Computed values

r²SCAN predicts that LaNbO4 [P2/c] (on the lattice of LuNbO4) has a static permittivity of 16.7. Experimentally, unstrained LaNbO4 (C2/c) has a static permittivity of 19.3 (microwave dielectric ceramic). r²SCAN gives Cd$_3$SnS$_4$ [I-42m] (with the lattice vectors of Cd$_3$SnSe$_4$) a static permittivity of 13.9. r²SCAN predicts that ZnIn$_2$SnO$_6$ [R3] (+2.4% [0001] uniaxial strain, lateral dimensions fixed) has a static permittivity of 14.7. PBEsol predicts that alpha-gallium sesquioxide [R-3c] ((10-10) biaxial strain, ε = -2.4%) has a static permittivity of 14.2. Experimentally, Ga2O3 (alpha, corundum, R-3c) has a static permittivity of 18.01 (film, along c, 300 K, infrared ellipsometry with LST relation). PBEsol gives monoclinic hafnium(IV) oxide (sheared by +3.38% between the [001] and [010] axes) a static permittivity of 18.2. In the lab, unstrained HfO2 (monoclinic, P21/c) shows a static permittivity of 17. PBEsol gives Ba$_2$Y$_2$O$_5$ [C2/m] (uniaxial strain ε = -3% along [100]) a static permittivity of 17.0. PBEsol gives MgAg$_2$SiS$_4$ [I-42m] (at p = 2 GPa) a static permittivity of 8.3. PBEsol gives RbNa2Sc3S6 [Cm] a static permittivity of 16.8. PBEsol gives Zn5Tl2S8 [I-4m2] (remark: doubtful) a static permittivity of 12.6. PBEsol predicts that KRb3Cl4F4 [Amm2, orthorhombic] has a static permittivity of 8.6. r²SCAN predicts that AgAl$_3$As$_2$Te$_2$ [P-4m2] ((100) plane strained biaxially by +1.6%, remaining dimensions unchanged) (remark: doubtful) has a static permittivity of 10.2. LDA predicts that LaYO$_2$H$_2$ [P-4m2] (superlattice with 1/1 periodicity) has a static permittivity of 16.3. r²SCAN predicts that K$_3$TaS$_4$ [I-43m] has a static permittivity of 9.3. r²SCAN predicts that Y2ScInN4 [Cmmm] (+1.2% biaxial strain in the (001) plane) (remark: doubtful) has a static permittivity of 158.6. r²SCAN predicts that Ba$_2$TlSbO$_6$ [I4/m] (remark: doubtful) has a static permittivity of 21.2. PBEsol predicts that ZnTe [R3m] (remark: doubtful) has a static permittivity of 11.1. Measurements on ZnTe (F-43m) find a static permittivity of 9.7. PBEsol gives KTlPb$_2$Br$_6$ [R3] a static permittivity of 17.5. r²SCAN predicts that KNaGe$_2$H$_6$ [Pm] has a static permittivity of 8.7. LDA gives CsScTe$_2$ [P6$_3$/mmc] (remark: doubtful) a static permittivity of 16.4. r²SCAN gives RbGaCl$_3$ [C2/m] a static permittivity of 5.3. PBEsol gives ZnAlPSe [R3m] a static permittivity of 10.3. PBEsol predicts that KNa$_2$BiBr$_6$ [R3] has a static permittivity of 7.9. r²SCAN+D4 predicts that RbKNa$_4$H$_6$ [C2/m] has a static permittivity of 9.3. PBEsol gives Al$_4$AsSb$_3$ [Pmm2] (remark: doubtful) a static permittivity of 13.1. PBEsol predicts that CaBiO2Cl [P21/m] has a static permittivity of 14.0. PBEsol predicts that InGa$_2$Al$_2$N$_5$ [Cm] has a static permittivity of 10.3. PBEsol predicts that KInMo$_2$O$_8$ [P-3m1] has a static permittivity of 7.3. r²SCAN predicts that Sr2Li2SSeF2 [P4mm] has a static permittivity of 10.0. PBEsol gives KCuCl2 [R-3m] (-1% biaxial strain in the (0001) plane) a static permittivity of 3.5. PBEsol gives CaWO4 [I41/a] (+0.75% shear strain between [001] and [110]) a static permittivity of 11.5. Experimentally, unstrained CaWO4 (I41/a) has a static permittivity of 10 (ceramic, microwave frequency). r²SCAN gives LiNbOsPb [F-43m] (with the lattice vectors of LiNbOsSn) a static permittivity of 42.9. r²SCAN gives Na$_3$La$_2$AcTe$_6$ [C2/m] a static permittivity of 14.2.